- O$_{6}$Sn$_{5}$Zn (Cm, monoclinic), at a pressure of 10 GPa: PBEsol+D3(BJ) calculated band gap 0.0 eV
- Al$_{2}$NP (R3m, rhombohedral), +1% [1$\bar{1}$00] uniaxial strain, lateral dimensions fixed: DFT-PBEsol (remark: without LO-TO splitting) highest zone-center phonon frequency 636 cm⁻¹
- Ni (P63/mmc): DFT (r2SCAN) net magnetic moment 0.7 μB per atom [experiment: Ni (Fm-3m): saturation moment per atom 0.606 μB (at absolute zero)]
- Ba$_{2}$Mn$_{3}$O$_{8}$Sc (P4/mmm, tetragonal): PBE+U volume 13 Å³ per atom
- AuInSTe (R3m, rhombohedral): PET-OMAD-S (machine-learned potential) bulk modulus 46 GPa
- Ga$_{3}$LuO$_{6}$ (Cm, monoclinic): DFT-PBE formation energy -2.2 eV per atom
- GdHgMgPt (F$\bar{4}$3m, cubic), at a pressure of 3 GPa: DFT (r2SCAN) calculated band gap 0.0 eV
- AlInO$_{6}$Zn$_{3}$ (R3m, rhombohedral), ε_[0001] = +1%, uniaxial: DFT-PBEsol energy relative to the unstrained cell 0.710 meV/atom, uniaxial stress, positive in tension 2.007 GPa
- GeSi (Pmm2, orthorhombic), +0.8% equibiaxial strain in (001): PET-OMat-S (machine-learned potential) energy relative to the unstrained cell 1.112 meV/atom, mean in-plane stress, positive in tension 1.045 GPa
- Ga$_{2}$NP (P$\bar{6}$m2, hexagonal): PBE+D3(BJ) density 4.426 g/cm³, mean distance to the nearest neighbour 2.110 Å, lattice constant a 3.655 Å, lattice constant c 5.981 Å, mean distance from the Ga site to its 3 nearest neighbours 2.110 Å
- InN$_{2}$Sc (C2/m, monoclinic), under biaxial strain of +4.5% in the (001) plane, other dimensions fixed: DFT-PBEsol mean electron effective mass 0.12 electron masses
- AgO$_{13}$Ti$_{2}$V$_{6}$ (P1, triclinic): DFT (r2SCAN) net magnetic moment 0.4 μB per atom
- TiSiC2 (P3m1): DFT-PBE hole mass (harmonic mean over directions) 1.588 m_e
- Al$_{2}$O$_{6}$PbTi (P$\bar{3}$m1, trigonal): LAK net magnetic moment 0.0 μB per atom
- BaO$_{6}$PbSn$_{2}$ (P4/mmm, tetragonal): DFT-PBE lattice constant a 4.159 Å, lattice constant c 8.308 Å, density 7.833 g/cm³, mean distance to the nearest neighbour 2.244 Å
- As$_{4}$Mo$_{3}$Ta (Fmm2, orthorhombic): SevenNet-l3i5 (machine-learned potential) volume 17 Å³ per atom
- Al$_{2}$B$_{3}$N$_{6}$Sc (P31m, trigonal): LAK mean electron effective mass 0.90 electron masses
- Cr$_{3}$Mn$_{3}$O$_{8}$ (R$\bar{3}$m, rhombohedral): hybrid DFT (HSE06) (remark: not the ground state) largest spin moment on one atom 4.043 μB
- 24R-silicon carbide, ε_[11$\bar{2}$0] = +0.75%, uniaxial: DFT (LDA) calculated band gap 1.7 eV [experiment: unstrained SiC (24R, R3m): band gap 2.73 eV (indirect, exciton energy gap (exciton binding energy not added), low temperature, optical absorption and luminescence)]
- CoPdSi$_{4}$ (R$\bar{3}$m, rhombohedral): DFT-PBE formation energy -0.3 eV per atom
- B1 scandium arsenide: DFT-PBE volume 21 Å³ per atom [experiment: volume 20.39 Å³/atom (diffraction)]
- S$_{8}$Sn$_{3}$Zr (R$\bar{3}$m, rhombohedral): DFT-PBEsol calculated smallest direct gap 0.657 eV
- BaI$_{2}$O$_{2}$Zr (P4mm, tetragonal): PBE+D3(BJ) formation energy -2.5 eV per atom
- BaMn$_{4}$O$_{12}$Zn$_{3}$ (Im$\bar{3}$, cubic): PBE+U volume 11 Å³ per atom
- Au3In2Sn3 (Pm), -1.2% biaxial strain in the (010) plane: DFT-PBE calculated band gap 0.0 eV
- C$_{5}$HfSi$_{5}$Sn (P3m1, trigonal), at a pressure of 10 GPa: DFT-PBEsol change in volume -5.286 %
- Fe3AlH (Pm-3m): PET-OMat-S (machine-learned potential) volume 10 Å³ per atom
- Hf$_{2}$N$_{2}$Se (P$\bar{3}$m1, trigonal): hybrid DFT (HSE06) calculated band gap 1.4 eV
- ScAlO3 perovskite (Pnma), +1.5% biaxial strain in the (010) plane, other dimensions held: DFT-PBEsol calculated smallest direct gap 4.630 eV
- O$_{8}$Ti$_{3}$V (C222, orthorhombic): DFT-PBE net magnetic moment 0.1 μB per atom
- zinc sulphide (P6$_{3}$mc, hexagonal), +1.6% equibiaxial strain in (0001): Stillinger-Weber (force field) energy relative to the unstrained cell 2.903 meV/atom, mean in-plane stress, positive in tension 1.432 GPa
- LaBi2AlO6 (R3): MACE-MPA-0 (machine-learned potential) volume 15 Å³ per atom